Calculated properties

When Rb3VSe4 (I-43m, No. 217) is calculated with PBEsol, the average volume per atom is 33.6 Å^3/atom.

When Ti2TaBi (P4/mmm) is calculated with PET-OMat-S (machine-learned potential), the average volume per atom is 19.1 Å^3/atom.

When VPd5 (Cmmm, No. 65) is calculated with HSE06, the average volume per atom is 14.9 Å^3/atom.

We ran PBEsol on ZrSi3C4 (R3m, No. 160) and found that its average volume per atom is 11.7 Å^3/atom.

We ran r²SCAN on Na8Se3O (Pm-3m, No. 221) and found that its average volume per atom is 22.6 Å^3/atom.

When Ga6Se5S (P3m1) (at 6 GPa) is calculated with HSE06+D3(BJ), the average volume per atom is 20.6 Å^3/atom.

We ran LDA on BiPTe2I2 (Pm, No. 6) and found that its average volume per atom is 33.0 Å^3/atom.

When A15 V3Ga (Pm-3n) is calculated with HSE06, the average volume per atom is 13.3 Å^3/atom.

We ran PBEsol on Mg3HfZr2Ir3In3 (Imm2, No. 44) and found that its average volume per atom is 17.6 Å^3/atom.

When ordered CdSe0.5Te0.5 (P-4m2, No. 115) is calculated with r2SCAN+D3(BJ)-ATM, the average volume per atom is 31.5 Å^3/atom.

We ran PBEsol on Sr6Te2S3Se (C2, No. 5) and found that its average volume per atom is 30.2 Å^3/atom.

We ran r2SCAN+SOC on CsSnFBr2 (P2_1/m, No. 11) and found that its average volume per atom is 31.9 Å^3/atom.

When Nb5Cr (Cmmm) (at 20 GPa) is calculated with PET-OMat-S (machine-learned potential), the average volume per atom is 15.7 Å^3/atom.

When unstrained SiC (R3m) is measured, the volume is 10.33 Å³/atom (diffraction). When 4H-silicon carbide (-3.6% biaxial strain in the (0001) plane) is calculated with GFN1-xTB (tight binding), the average volume per atom is 10.7 Å^3/atom.

When Al6Si5 (R-3c, No. 167) is calculated with r2SCAN+D3(BJ)-ATM, the average volume per atom is 19.0 Å^3/atom.

When BeTe (P42/mnm) (at 1 GPa) is calculated with vdW-DF2, the average volume per atom is 24.8 Å^3/atom.

Experimentally, VNi2Ga (Fm-3m) has a volume of 12.23 Å³/atom (diffraction). We ran N12 on VNi2Ga (Fm-3m, No. 225) and found that its average volume per atom is 11.8 Å^3/atom.

When Nb4Ru (R-3m, No. 166) is calculated with HISS, the average volume per atom is 16.7 Å^3/atom.

When GeSi5 (Imm2, No. 44) is calculated with PET-OMAD-S (machine-learned potential), the average volume per atom is 20.4 Å^3/atom.

When ordered Mg0.5Zn0.5O (P3m1, No. 156) (+3% uniaxial strain along [0001]) is calculated with r²SCAN, the average volume per atom is 12.0 Å^3/atom.

We ran MACE-MPA-0 (machine-learned potential) on Al4GaP3Se3 (Pmm2, No. 25) and found that its average volume per atom is 22.9 Å^3/atom.

We ran rev-vdW-DF2 on TaRh (Pnma) and found that its average volume per atom is 15.9 Å^3/atom.

When Ga8As5Sb3 (R3m) is calculated with PET-OMAD-S (machine-learned potential), the average volume per atom is 24.8 Å^3/atom.

We ran HSE06 on MoMnFeAl (P4mm, No. 99) and found that its average volume per atom is 12.3 Å^3/atom.